| crystal | symmetry | case | theory | result | experimental value |
|---|---|---|---|---|---|
| FeGeRu | #62 | - | r2SCAN meta-GGA | bulk modulus B 197 GPa | - |
| AlGaSe₄Zn | #82 | - | r2SCAN+rVV10 | volume 23.7 Å³/atom | - |
| Co₂F₇Ga | #15 | - | r2SCAN+U | total magnetic moment per atom 0.00 μB/atom | - |
| Ti2TaC | P63/mmc | - | r2SCAN meta-GGA | volume 14.3 Å³/atom | - |
| CrAuAl2 | P4/mmm | - | r2SCAN meta-GGA | volume 15.3 Å³/atom | - |
| Mg₂N₈NiTi₅ | #12 | - | r2SCAN meta-GGA | shear modulus of elasticity 177 GPa; elastic modulus (E) 428 GPa | - |
| T2-MgAl2C2 | P-3m1 | - | diffusion Monte Carlo on cohesion (with LDA's fixed nodes) | E_coh (DMC) 4.93 eV per atom | - |
| GeMnO₆Ti₂ | #148 | - | r2SCAN+U | density ρ 4.11 g/cc; formation energy with respect to competing phases 50 meV atom⁻¹ | - |
| CsFeO2 | P42/mnm | - | r2SCAN+U | bulk modulus B 50 GPa | - |
| Ag₂GeHfO₅ | #14 | - | r2SCAN meta-GGA | total magnetic moment per atom 0.00 μB/atom | - |
| RaHfO3 | Pm-3m | - | r2SCAN meta-GGA | formation enthalpy -3.57 eV per atom | - |
| Fe₂Ir₂YZr | #44 | - | r2SCAN meta-GGA | largest atomic magnetic moment 2.83 μB; μ_0M_s 0.58 T; abs(P(EF)) 25 %; energy change from FM to the most stable non-FM ordering 9.7 meV per magnetic atom | - |
| O₆Sc₂SiSr | #62 | - | PET-MAD, harmonic, on a structure that the potential relaxed and DFT didn't | frequency of the softest zone-centre optic mode with a machine-learning interatomic potential (negative when imaginary) 78 cm-1; highest Γ-point phonon frequency without LO-TO splitting (machine-learning potential) 995 cm-1; lowest vibrational wavenumber among modes that double the unit cell (machine-learned force field, negative when imaginary) 47 cm-1; most negative phonon frequency (MLIP, 0 if no imaginary modes) 0 cm-1; highest phonon frequency from a machine-learned interatomic potential 1022 cm-1; ⟨ωph⟩ (ML potential) 400 cm-1 | - |
| cuprous telluride | #14 | - | r2SCAN+rVV10 | formation enthalpy -0.05 eV per atom | Cu2Te (phase not stated): formation enthalpy -10 kcal/mol (298 K) |
| MgZn2BeTe4 | I-4 | - | HSE06 hybrid DFT | computed energy gap 2.78 eV | - |
| Co₂MnRh | #216 | - | r2SCAN meta-GGA | largest atomic magnetic moment 3.69 μB; μ_0M_s 2.00 T; abs(P(EF)) 68 %; energy change from FM to the most stable non-FM ordering 111 meV per magnetic atom | - |
| GaN₅SiTi₂ | #2 | - | r2SCAN meta-GGA | density ρ 4.62 g/cc; formation energy with respect to competing phases 92 meV atom⁻¹; E_coh 5.81 eV per atom | - |
| Ir₃MnSn₂ | #12 | - | r2SCAN meta-GGA | formation enthalpy -0.16 eV per atom | - |
| BrLiMnS | #31 | - | LDA+U | spin-spiral rotation angle per unit length (generalized Bloch theorem) 328 ° per nm | - |
| Cs2KZrSF5 | I4mm | - | HSE06 hybrid DFT | computed energy gap 4.80 eV | - |
| ScSe₂ | #12 | - | r2SCAN meta-GGA | shear modulus of elasticity 28 GPa; elastic modulus (E) 70 GPa | - |
| ZnNiSb2S5 | P3m1 | - | r2SCAN+rVV10 | volume 21.3 Å³/atom | - |
| V3Cr2GaSn2 | I4/m | double counting: fixed, bands: pbesol, kelvin: 600 | PBEsol+DMFT at 600 K with a fixed double counting | DMFT magnetic-ion character of the band-edge states (lesser of the two edge values, 0 if there is no gap or a broad band defines it) 0.00 % | - |
| CsO₃Sb | #148 | - | HSE06 hybrid DFT | computed Eg (direct) 4.57 eV | - |
| Ir4GaAl2 | I4/mmm | - | the RPA on formation and cohesion (on r2SCAN's orbitals) | formation energy E_f at the RPA level -0.61 eV per atom; cohesive energy E_coh from ACFDT-RPA 6.06 eV per atom | - |
| Bi₂LuO₁₂Pa₃ | #12 | - | HSE06 hybrid DFT | total magnetic moment per atom 0.00 μB/atom | - |
| manganese metal | #213 | - | r2SCAN meta-GGA | volume 14.3 Å³/atom | volume 12.59 Å³/atom (diffraction) |
| NiHfSe4 | P-3m1 | - | r2SCAN+rVV10 | formation enthalpy -0.92 eV per atom | - |
| AsLiMoS | #160 | - | r2SCAN+rVV10 | bulk modulus B 83 GPa | - |
| KTlBiF6 | P3 | - | r2SCAN meta-GGA | formation enthalpy -2.52 eV per atom | - |
| CuLi₆N₃Ni₂ | #148 | - | r2SCAN meta-GGA | shear modulus of elasticity 46 GPa; elastic modulus (E) 116 GPa | - |
| (210) FePd₃Sb₄Sc₄ surface | #215 | - | r2SCAN+rVV10 | WF 3.86 eV | - |